BiSbSTe₂ in R3m, #160
functional: HSE06
computed smallest valence-to-conduction band gap at the same k-point: 0.691 eV

Li₂CaGeO₄ (100) in I-42m, #121, 12.8 Å thick
functional: PBE
computed smallest valence-to-conduction band gap at the same k-point: 3.588 eV

ordered PbS₀.₂₅Se₀.₇₅ (110) in P4/mmm, #123, 15.1 Å thick
functional: HSE06
computed smallest valence-to-conduction band gap at the same k-point: 1.157 eV

ordered W₀.₅Mo₀.₅S₂ in Cm, #8, sheet, 2-layer stack
functional: PBE+D3(BJ)
computed smallest valence-to-conduction band gap at the same k-point: 1.685 eV
measured: bulk W0.5Mo0.5S2 (alloy, P63/mmc): smallest direct gap = 1.92 eV (80 K, reflectance)

HgZnSeTe in R3m, (11-20) surface, 4.3 Å film
functional: HSEsol
computed smallest valence-to-conduction band gap at the same k-point: 2.378 eV

Li₃Al₂GaO₆ (010) in C2/m, #12, 4.3 Å thick
functional: r2SCAN
computed smallest valence-to-conduction band gap at the same k-point: 3.075 eV

BiSbTe₃ in R3m, #160, sheet, 3-layer stack
functional: HSE06
computed smallest valence-to-conduction band gap at the same k-point: 0.571 eV

CuSi₂N₃ (110) in Cmc2₁, #36, 14.2 Å thick
functional: HSE06
computed smallest valence-to-conduction band gap at the same k-point: 3.510 eV

Sb₂S₃ in C2/m, #12, sheet, 1 layer thick
functional: HSE06@PBE
computed smallest valence-to-conduction band gap at the same k-point: 1.943 eV
measured: bulk Sb2S3 (Pnma): smallest direct gap = 1.72 eV (single crystal, optical absorption)

ordered Si₀.₂₅Ge₀.₇₅ in Imm2, #44
functional: LDA
remark: doubtful: the gap is so narrow that the bands may be crossed or inverted
computed smallest valence-to-conduction band gap at the same k-point: 0.059 eV

SnGeSTe in R3m, (11-20) surface, 4.2 Å film
functional: PBEsol
computed smallest valence-to-conduction band gap at the same k-point: 1.238 eV

Ta2AsP in Imm2, (010) surface, 3.4 Å film
functional: LDA
remark: doubtful: the gap is so narrow that the bands may be crossed or inverted
computed smallest valence-to-conduction band gap at the same k-point: 0.074 eV

KHS (110) in P2₁/m, #11, 9.5 Å thick
functional: PBEsol
computed smallest valence-to-conduction band gap at the same k-point: 3.201 eV

ZnSiN₂ (11-20) in R-3m, #166, 7.1 Å thick
functional: PBE
remark: doubtful: the cell's symmetry or starting geometry may have kept it from a lower structure
computed smallest valence-to-conduction band gap at the same k-point: 0.167 eV

Zn₃S₂Se (11-20) in P3m1, #156, 3.9 Å thick
functional: LDA
computed smallest valence-to-conduction band gap at the same k-point: 2.589 eV

NbS₂Cl₂ in C2/m, #12, sheet, 2-layer stack
functional: PBE
computed smallest valence-to-conduction band gap at the same k-point: 1.496 eV